First-principles data

## Al2C2TaTi3 (P3m1)
r²SCAN results
lowest zone-center optical phonon frequency (negative if imaginary): 87.60 cm^-1

## HfPtNiSi2 (I-4m2)
HSE12 results
volume: 14.5 Å3/atom

## CdIn4La (P4/mmm)
HSE results
volume: 26.9 Å3/atom

## CdO3Sr2 (I4/mmm), at a pressure of 8 GPa
GGA-PBEsol results
a: 3.473 Å
length of lattice vector c: 14.42 Å
mass density: 6.408 g/cm³
average nearest-neighbor distance: 2.330 Å
d_min(Cd–first shell): 2.325 Å
maximum distance from Cd to its first-shell neighbors: 2.456 Å

## Ag3AsS4 (I-42m)
GGA-PBEsol results
volume: 21.9 Å3/atom
measured: Ag3AsS4 (Pmn21): volume = 22.33 Å³/atom (diffraction)

## N3W2Zr (Cm)
r²SCAN results
ρ(300 K): 44.4 μΩ cm

## Fe2TaZr (P4/mmm), fixed ZrTaRu2 cell
GGA-PBEsol results
electronic DOS in a window of about ±0.2 eV centered on the Fermi energy: 0.841 states/eV per atom
mean magnitude of the group velocity on the Fermi surface: 2.853 10⁵ m/s
spin polarization P close to the Fermi level: 52.47 %
maximum spin magnetic moment on a single atom: 0.916 Bohr magnetons

## Ga6Hf2La3Sc (Cmmm)
vdW-DF2 results
volume: 24.1 Å3/atom

## S5Sn4 (I4/m)
HSEsol results
lowest zone-center optical phonon frequency (negative if imaginary): 63.89 cm^-1

## MgO2Zn (P4/mmm), [110] axis strained uniaxially by +3%
PET-MAD-S 1.6 (machine-learned potential) results
elastic strain energy: 4.842 meV per atom
longitudinal stress in uniaxial tension (+) or compression (−): 5.172 GPa

## La6Ga2NO (Fm-3m)
r²SCAN results
bulk modulus K: 72 GPa

## LiTa2 (P2_1/m), at a pressure of 20 GPa
r²SCAN results
a: 2.611 Å
cell parameter along the b axis: 4.520 Å
length of lattice vector c: 7.541 Å
mass density: 13.78 g/cm³
average nearest-neighbor distance: 2.604 Å
d_min(Li–first shell): 2.600 Å

## CdNiC2O6 (R-3), -2% biaxial strain in the (0001) plane
TASK results
net magnetic moment μ: 0.20 μB/atom

## MgSe3TeZn3 (Amm2), biaxial ε_∥ = +3%, (001) plane
HSE results
calculated electronic band gap: 2.15 eV

## Al3AsGaSb3 (Pmm2)
r2SCAN+D4 results
calculated electronic band gap: 0.89 eV

## AlInP2 (P3m1)
PET-OMat-S+D3(BJ) (machine-learned potential) results
lowest zone-center optical phonon frequency (negative if imaginary): 71.57 cm^-1
average lattice thermal conductivity at room temperature: 35.05 W/m-K
κ_lat ⊥ c at room temperature: 39.21 W/m-K
κ_ph ∥ c at room temperature: 26.73 W/m-K
average κ_L at room temperature (isotopically pure): 35.16 W/m-K

## AlIn3P3Sb (Pmm2)
PET-OMat-S (machine-learned potential) results
lowest zone-center optical phonon frequency (negative if imaginary): 59.56 cm^-1

## At3La (Cmcm)
HSE06+D3(BJ) results
effective mass of electrons: 1.17 m₀

## ε-InSe, [11-20] axis strained uniaxially by +1%
r2SCAN+rVV10 results
volume: 29.6 Å3/atom

## AgI6InNaY (R3)
LDA results
volume: 35.9 Å3/atom

## AlB2-type HfB2 (P6/mmm)
rSCAN results
electronic DOS in a window of about ±0.2 eV centered on the Fermi energy: 0.091 states/eV per atom

## zinc-blende InSb (F-43m)
GGA-PBEsol results
volume: 34.7 Å3/atom
measured: volume = 33.98 Å³/atom (diffraction)

## CrCu3 (Fm-3m)
MACE-MPA-0 (machine-learned potential) results
remark: not the ground state
lowest zone-center optical phonon frequency (negative if imaginary): 148.1 cm^-1

## O2W (Fm-3m), biaxial ε_∥ = -1%, (001) plane
LDA results
volume: 9.6 Å3/atom
measured: unstrained O2W (P21/c): volume = 11.09 Å³/atom (diffraction)